Computed values

CrMgBa3O6 (space group C2/c, No. 15) / DFT (r2SCAN) / total magnetic moment per atom 0.2 Bohr magnetons per atom
AlGa2P3 (space group P3m1, No. 156) / DFT-PBEsol / directionally averaged hole effective mass (harmonic mean) 0.243 m_e / Hill-averaged shear modulus G_H 50.37 GPa / Hill-averaged Young's modulus 126.3 GPa / C11 161.8 GPa / C12 52.09 GPa
beta-H2NiO2 / rev-vdW-DF2 / V/N 8 Å3/atom; vs experiment: volume = 7.80 Å³/atom (293 K, diffraction)
TiZr2Hf2N5 (space group I4mm, No. 107) / DFT (LDA) / V/N 11 Å3/atom
tin disulfide, sheet / DFT (r2SCAN) / calculated electronic band gap 2.0 eV
ScIn3O6 (space group R3, No. 146) / DFT-PBE / average electron effective mass 0.26 m_e
Al3GaB2N6 (space group P3m1, No. 156) / DFT-PBE / average electron effective mass 0.40 m_e
SnCdCu2O4 (space group P-3m1, No. 164), (0001) biaxial strain, ε = +2.4% / DFT-PBEsol / V/N 15 Å3/atom
tin(IV) bromide (space group P21/c, No. 14), under 4 GPa pressure / r2SCAN+D3(BJ) / average electron effective mass 0.50 m_e
W3MoO12 (space group Pmm2), +2.4% uniaxial strain along [010] / DFT-PBE / V/N 14 Å3/atom
GaAl3N4 (space group Pm), Pm order with 38% unlike pairs / PET-MAD-S 1.6 (machine-learned potential) / ΔE relative to the Pm ordered structure (33% unlike pairs) -0.593 meV/atom
ZrS2 (space group Pca21) / GFN1-xTB (tight binding) / calculated minimum direct energy gap 0.667 eV
MgCdZn2S4 (space group P3m1), +1% biaxial strain in the (0001) plane / MACE-MPA-0 (machine-learned potential) / energy relative to the unstrained structure 1.474 meV/atom / mean in-plane stress σ_∥ (positive = tensile) 1.040 GPa
GaInSe2 (space group R3m, No. 160) / PET-MAD-S 1.6+D3(BJ) (machine-learned potential) / C44 10.45 GPa
AlGa2N3 (space group P3m1, No. 156) / PET-OMat-S+D3(BJ) (machine-learned potential) / V/N 11 Å3/atom
ReMoS2Se2 (space group R3m, No. 160) / PBE+D3(BJ) / V/N 18 Å3/atom